Compound & Space group & Theory & Bulk modulus B [GPa] & observed \\
\hline
monoclinic NiLi₄Si₂O₇ & No. 9 & r²SCAN+U & 90 & - \\
monoclinic KSeO₂F & No. 11 & r²SCAN+rVV10 & 24 & - \\
calcite-type VBO₃ & - & r²SCAN+U+rVV10 & 210 & - \\
monoclinic ZnAg₂SiO₄ & No. 7 & r2SCAN meta-GGA & 113 & - \\
orthorhombic NiY₂RaO₅ & No. 71 & r2SCAN meta-GGA & 145 & - \\
Sr2Ca2Bi2O & I4/mmm & r2SCAN meta-GGA & 45 & - \\
orthorhombic ZrRh₂Si & No. 62 & r2SCAN meta-GGA & 211 & - \\
monoclinic CoSeCl & No. 12 & r²SCAN+rVV10 & 40 & - \\
monoclinic Cu₇Ge₃ & No. 12 & r2SCAN meta-GGA & 133 & - \\
monoclinic Mg₇Si₈O₂₄ & No. 12 & r2SCAN meta-GGA & 93 & - \\
Ni6BeSi & P4/mmm & r2SCAN meta-GGA & 225 & - \\
RhLuO₃ perovskite & - & r2SCAN meta-GGA & 211 & - \\
RhCu4 & I4/m & r2SCAN meta-GGA & 182 & - \\
TiNb4C4 & C2/m & r2SCAN meta-GGA & 245 & - \\
cubic FeV & No. 221 & r2SCAN meta-GGA & 112 & bulk modulus = 176 GPa (ultrasonic pulse-echo) \\
Sm5Pt2Te2 & Cmcm & r2SCAN meta-GGA & 61 & - \\
MoB & I41/amd & GGA-PBEsol & 330 & bulk modulus = 311 GPa (powder, angle-dispersive X-ray diffraction in a diamond anvil cell) \\
B-Ta₂O₅ & - & r2SCAN meta-GGA & 139 & - \\
orthorhombic Ta₃C₂ & No. 71 & r2SCAN meta-GGA & 269 & - \\
Ce2ThO6 & Immm & r2SCAN meta-GGA & 193 & - \\
tetragonal GaLi₂BS₄ & No. 82 & r²SCAN+rVV10 & 61 & - \\
orthorhombic InMgCuTe₃ & No. 20 & r2SCAN meta-GGA & 45 & - \\
orthorhombic Ti₄BN₃ & No. 63 & r2SCAN meta-GGA & 267 & - \\
rhombohedral Th₅C & No. 166 & r2SCAN meta-GGA & 57 & - \\
trigonal ZnPd₆La₂ & No. 164 & r2SCAN meta-GGA & 115 & - \\
orthorhombic Ni₃LaBa₂O₇ & No. 47 & r2SCAN meta-GGA & 130 & - \\
orthorhombic AuLa₂ & No. 62 & r2SCAN meta-GGA & 45 & - \\
tetragonal NbTi₄N₄ & No. 87 & GGA-PBEsol & 266 & - \\
GaGeO3 & C2/c & r2SCAN meta-GGA & 114 & - \\
hexagonal Al₃AuTa₂ & No. 194 & GGA-PBEsol & 176 & - \\
CrO2 & Pnma & r2SCAN meta-GGA & 135 & CrO2 (P42/mnm): bulk modulus = 235 GPa (powder, high-pressure X-ray diffraction) \\
hexagonal Al₃Hf₅C & No. 193 & r2SCAN meta-GGA & 125 & - \\